crystal	space group	case	theory	cell volume per atom [Å3/atom]	measured
HfWAl	P-6m2	-	PET-OMat-S (machine-learned potential)	17.9	-
Mo3Cr3Si2	R32	uniaxially strained by -1.5% along [0001]	PBE	13.1	-
SiC	Pnnm	-	PBEsol	10.9	SiC (24-layer polytype, R3m): volume 10.37 Å³/atom (diffraction)
zinc-blende GaN	-	-	WC	11.5	GaN (P63mc): volume 11.52 Å³/atom (diffraction)